Computed values

Calculations on NiCu$_{2}$Zn (space group P4/mmm) with PET-OMAD-S (machine-learned potential) (remark: without LO-TO splitting) yield a highest Γ-point phonon frequency of 259 cm-1.
Calculations on cadmium tin arsenide (space group I$\bar{4}$2d) (on the lattice of CdGeAs2) with DFT (PBEsol) (remark: without LO-TO splitting) yield a highest Γ-point phonon frequency of 260 cm-1.
With PET-MAD-S 1.6 (machine-learned potential), we obtain for calcite-type sodium nitrate (-2% biaxial strain in the (0001) plane) (remark: without LO-TO splitting) a highest Γ-point phonon frequency of 1374 cm-1. Measurements on NaNO3 (R-3c) find a highest zone-centre phonon of 1384 cm⁻¹ (powder, film, micro-Raman).
Calculations on 4H-silicon carbide (space group P6$_{3}$mc) (+2.4% biaxial strain in the (0001) plane, other dimensions held) with non-SCC DFTB (tight binding) (remark: without LO-TO splitting) yield a highest Γ-point phonon frequency of 754 cm-1. In experiments on unstrained SiC (3-layer polytype, F-43m), the highest zone-centre phonon is 795 cm⁻¹ (Raman).
Calculations on CoCuAl2 (space group P4/mmm) with MACE-MPA-0 (machine-learned potential) (remark: without LO-TO splitting) yield a highest Γ-point phonon frequency of 346 cm-1.
Calculations on TaCu (space group P$\bar{6}$m2) with BLYP (remark: without LO-TO splitting) yield a highest Γ-point phonon frequency of 192 cm-1.
Calculations on SnSi$_{4}$C$_{5}$ (space group I$\bar{4}$m2) (-0.75% biaxial strain in the (001) plane) with DFT (PBE) (remark: without LO-TO splitting) yield a highest Γ-point phonon frequency of 873 cm-1.
With r2SCAN meta-GGA, we obtain for BAlSb$_{2}$ (space group P3m1) (remark: without LO-TO splitting) a highest Γ-point phonon frequency of 546 cm-1.
With DFT (PBEsol), we obtain for Cd2HgS2Se (space group Imm2) (remark: without LO-TO splitting) a highest Γ-point phonon frequency of 281 cm-1.
Calculations on KTl$_{2}$Bi (space group Fm$\bar{3}$m) with PW91 (remark: without LO-TO splitting) yield a highest Γ-point phonon frequency of 113 cm-1.
With PET-MAD-S 1.6 (machine-learned potential), we obtain for strontium disilicide (space group Pnma) (remark: without LO-TO splitting) a highest Γ-point phonon frequency of 513 cm-1.
Calculations on In$_{2}$TeSe (space group R3m) with PET-OMat-S+D3(BJ) (machine-learned potential) (remark: without LO-TO splitting) yield a highest Γ-point phonon frequency of 208 cm-1.